1. NiSi2 (Fm-3m): LDA average volume per atom 12.8 Å³ per atom [measured: volume = 13.17 Å³/atom (diffraction)]
2. ZnK3H5 (I4/mcm), +0.75% equibiaxial strain in (001): PET-MAD-S 1.6 (machine-learned potential) average volume per atom 17.3 Å³ per atom [measured: unstrained ZnK3H5 (I4/mcm): volume = 17.83 Å³/atom (diffraction)]
3. Al2Ga2SbAs3 (Amm2), uniaxial [010] strain of +1.5%: HSE06 computed lowest direct band-gap energy E_dir 1.131 eV
4. AlSb (F-43m): GGA-PBEsol static εr 13.3 [measured: static permittivity = 12.04]
5. ordered AlP0.75As0.25 (Amm2), (001) biaxial strain, ε∥ = -3.6%, ε⊥ = 0: PBE0@PBE computed lowest direct band-gap energy E_dir 2.648 eV
6. Re2W2Se7Te (Pm): r2SCAN+rVV10 DOS within ~0.4 eV of EF 0.154 states/eV per atom
7. Mg2Hg2S3Se (P3m1): SevenNet-l3i5 (machine-learned potential) c44 13.60 GPa, isotropic Poisson ratio (VRH) 0.353, vL (polycrystal) 3.733 km/s, transverse acoustic velocity vT in polycrystalline form 1.780 km/s, Debye temperature from elastic constants 200.9 K
8. AlGa2Sc2N5 (R-3m): MACE-MPA-0 (machine-learned potential) (remark: without LO-TO splitting) highest-frequency Γ mode without LO–TO splitting 661 1/cm